{"formula": "Zn2MgSe3", "sg": "Cc, No. 9", "xc": "HSE", "lattice thermal conductivity along a at 300 K by the Boltzmann equation in HSE06 [W/(m K)]": 11.94, "lattice thermal conductivity along b at 300 K by the Boltzmann equation in HSE06 [W/(m K)]": 10.69, "lattice thermal conductivity along c at 300 K by the Boltzmann equation in HSE06 [W/(m K)]": 11.91, "free path beyond which half of the heat is carried at 300 K by the Boltzmann equation in HSE06 [nm]": 151.2, "mean lattice thermal conductivity with one isotope of each element at 300 K by the Boltzmann equation in HSE06 [W/(m K)]": 11.87, "share of the heat-carrying phonons' scattering that is by four-phonon collisions at 300 K by the Boltzmann equation in HSE06 [%]": 13.6, "expt.": "Zn2MgSe3 (alloy, P63mc): thermal conductivity = 2.287 W/(m K) (295 K, photopyroelectric calorimetry)"}
{"formula": "Sr3GeN3", "sg": "R-3, No. 148", "xc": "HSE", "lattice thermal conductivity along a at 300 K by the Boltzmann equation in HSE06 [W/(m K)]": 4.89, "lattice thermal conductivity along b at 300 K by the Boltzmann equation in HSE06 [W/(m K)]": 4.89, "lattice thermal conductivity along c at 300 K by the Boltzmann equation in HSE06 [W/(m K)]": 4.29, "free path beyond which half of the heat is carried at 300 K by the Boltzmann equation in HSE06 [nm]": 60.0, "mean lattice thermal conductivity with one isotope of each element at 300 K by the Boltzmann equation in HSE06 [W/(m K)]": 4.71, "share of the heat-carrying phonons' scattering that is by four-phonon collisions at 300 K by the Boltzmann equation in HSE06 [%]": 4.6}
{"formula": "SnBeCu2Te4", "sg": "I-4, No. 82", "xc": "HSE", "lattice thermal conductivity along a at 300 K by the Boltzmann equation in HSE06 [W/(m K)]": 8.33, "lattice thermal conductivity along b at 300 K by the Boltzmann equation in HSE06 [W/(m K)]": 8.33, "lattice thermal conductivity along c at 300 K by the Boltzmann equation in HSE06 [W/(m K)]": 7.63, "free path beyond which half of the heat is carried at 300 K by the Boltzmann equation in HSE06 [nm]": 140.8, "mean lattice thermal conductivity with one isotope of each element at 300 K by the Boltzmann equation in HSE06 [W/(m K)]": 8.26, "share of the heat-carrying phonons' scattering that is by four-phonon collisions at 300 K by the Boltzmann equation in HSE06 [%]": 13.0}
{"formula": "neodymium dioxymonocarbonate (Nd2O2(CO3))", "sg": "Cmcm, No. 63", "xc": "HSE", "lattice thermal conductivity along a at 300 K by the Boltzmann equation in HSE06 [W/(m K)]": 3.63, "lattice thermal conductivity along b at 300 K by the Boltzmann equation in HSE06 [W/(m K)]": 3.13, "lattice thermal conductivity along c at 300 K by the Boltzmann equation in HSE06 [W/(m K)]": 3.10, "free path beyond which half of the heat is carried at 300 K by the Boltzmann equation in HSE06 [nm]": 22.1, "mean lattice thermal conductivity with one isotope of each element at 300 K by the Boltzmann equation in HSE06 [W/(m K)]": 3.31, "share of the heat-carrying phonons' scattering that is by four-phonon collisions at 300 K by the Boltzmann equation in HSE06 [%]": 18.2}
{"formula": "monoclinic gadolinium orthoniobate", "xc": "HSE", "remark": "without scattering by spins", "lattice thermal conductivity along a at 300 K by the Boltzmann equation in HSE06 [W/(m K)]": 4.43, "lattice thermal conductivity along b at 300 K by the Boltzmann equation in HSE06 [W/(m K)]": 3.49, "lattice thermal conductivity along c at 300 K by the Boltzmann equation in HSE06 [W/(m K)]": 4.62, "mean lattice thermal conductivity with one isotope of each element at 300 K by the Boltzmann equation in HSE06 [W/(m K)]": 4.26, "lattice thermal conductivity in its best direction at 300 K by the Boltzmann equation in HSE06 [W/(m K)]": 4.81}
{"formula": "C3A (Ca3Al2O6)", "sg": "I4/mmm, No. 139", "xc": "HSE", "lattice thermal conductivity along a at 300 K by the Boltzmann equation in HSE06 [W/(m K)]": 7.88, "lattice thermal conductivity along b at 300 K by the Boltzmann equation in HSE06 [W/(m K)]": 7.88, "lattice thermal conductivity along c at 300 K by the Boltzmann equation in HSE06 [W/(m K)]": 4.30, "free path beyond which half of the heat is carried at 300 K by the Boltzmann equation in HSE06 [nm]": 4.5, "mean lattice thermal conductivity with one isotope of each element at 300 K by the Boltzmann equation in HSE06 [W/(m K)]": 6.71, "share of the heat-carrying phonons' scattering that is by four-phonon collisions at 300 K by the Boltzmann equation in HSE06 [%]": 15.5}
{"formula": "VCaO2", "sg": "R-3m, No. 166", "xc": "HSE", "remark": "without scattering by spins", "lattice thermal conductivity along a at 300 K by the Boltzmann equation in HSE06 [W/(m K)]": 29.78, "lattice thermal conductivity along b at 300 K by the Boltzmann equation in HSE06 [W/(m K)]": 29.78, "lattice thermal conductivity along c at 300 K by the Boltzmann equation in HSE06 [W/(m K)]": 23.81, "mean lattice thermal conductivity with one isotope of each element at 300 K by the Boltzmann equation in HSE06 [W/(m K)]": 28.43, "lattice thermal conductivity in its best direction at 300 K by the Boltzmann equation in HSE06 [W/(m K)]": 29.78}
{"formula": "MgAg2SiSe3S", "sg": "Cm, No. 8", "xc": "HSE", "lattice thermal conductivity along a at 300 K by the Boltzmann equation in HSE06 [W/(m K)]": 1.25, "lattice thermal conductivity along b at 300 K by the Boltzmann equation in HSE06 [W/(m K)]": 1.05, "lattice thermal conductivity along c at 300 K by the Boltzmann equation in HSE06 [W/(m K)]": 1.03, "free path beyond which half of the heat is carried at 300 K by the Boltzmann equation in HSE06 [nm]": 28.6, "mean lattice thermal conductivity with one isotope of each element at 300 K by the Boltzmann equation in HSE06 [W/(m K)]": 1.10, "share of the heat-carrying phonons' scattering that is by four-phonon collisions at 300 K by the Boltzmann equation in HSE06 [%]": 24.3}